{"formula": "Na2TaNbO6", "sg": "R-3", "xc": "SevenNet-l3i5 (machine-learned potential)", "volume [Å³ per atom]": 12.3}
{"formula": "2H-WSe2", "sg": "P63/mmc", "case": "-0.8% biaxial strain in the (0001) plane", "xc": "GFN1-xTB (tight binding)", "volume [Å³ per atom]": 18.6, "experiment": "unstrained WSe2 (P63/mmc): volume = 20.15 Å³/atom (diffraction)"}
{"formula": "Au3NbSe4", "sg": "P-43m", "xc": "DFT-PBEsol", "volume [Å³ per atom]": 27.7}
{"formula": "Bi2RuFeO6", "sg": "R3", "case": "-2.4% biaxial strain in the (0001) plane", "xc": "MACE-MPA-0 (machine-learned potential)", "volume [Å³ per atom]": 12.8}